First-principles data

CdLi2SiS4 in I-4, No. 82 by HSEsol -> average volume per atom 20.4 Å³/atom
Zn6Ni4LaCa in P6/mmm, No. 191, nonmagnetic calculation by r2SCAN meta-GGA -> average volume per atom 15.7 Å³/atom
PbAl2Ba5 in I4/mcm, No. 140, nonmagnetic calculation by r2SCAN meta-GGA -> average volume per atom 43.5 Å³/atom
sodium hydroxide in R-3, No. 148 by DFT (PBE) -> average volume per atom 15.7 Å³/atom; vs lab value: NaOH (P21/m): volume 10.98 Å³/atom (diffraction)